Calculated properties

Zr4C2SbTe [P-6m2] by rev-vdW-DF2 -> volume per atom 18.3 Å³ per atom
As1 Te1 [I4/mmm] by HSEsol -> volume per atom 26.1 Å³ per atom
ordered Hf0.5Zr0.5Pd2 [Cmmm] by HISS -> volume per atom 17.0 Å³ per atom
ordered Ac2NOBr0.5Cl0.5 [C222] by DFT (PBEsol) -> volume per atom 23.7 Å³ per atom
ordered Ba0.5Sr0.5W0.5Mo0.5O4 [I-4] by PET-OMat-S (machine-learned potential) -> volume per atom 16.4 Å³ per atom
CaFe2Si2 [I4/mmm] by HSE12 (remark: doubtful) -> volume per atom 17.2 Å³ per atom
Co2 La1 Mn2 P4 Y1 [C222] by r2SCAN meta-GGA -> volume per atom 15.1 Å³ per atom
Al1 Zn2 [Fm-3m] by MACE-MPA-0 (machine-learned potential) -> volume per atom 18.3 Å³ per atom
Al4 Mo1 Nb7 [I4/mmm] by BEEF-vdW -> volume per atom 17.1 Å³ per atom
RbScZnBr3Cl3 [P1] by r2SCAN+rVV10 -> volume per atom 30.6 Å³ per atom
Au4Si [I-42m] by WC -> volume per atom 17.9 Å³ per atom
As1 C2 Hf4 S1 [P-6m2] by HSE06 hybrid DFT -> volume per atom 15.3 Å³ per atom
Er1 Se2 Tl1 [R-3m] by DFT (PBEsol) -> volume per atom 27.3 Å³ per atom
Be1 Cd3 Hg1 Te5 [P1] by HSE06 hybrid DFT -> volume per atom 32.2 Å³ per atom
tin(II) telluride (SnTe) [Pnma] by DFT-LDA -> volume per atom 30.3 Å³ per atom [experimental value: SnTe (Fm-3m): volume 31.55 Å³/atom (diffraction)]
ordered Sn2.5Ge0.5C2 [Cm] by HSE06 hybrid DFT -> volume per atom 17.9 Å³ per atom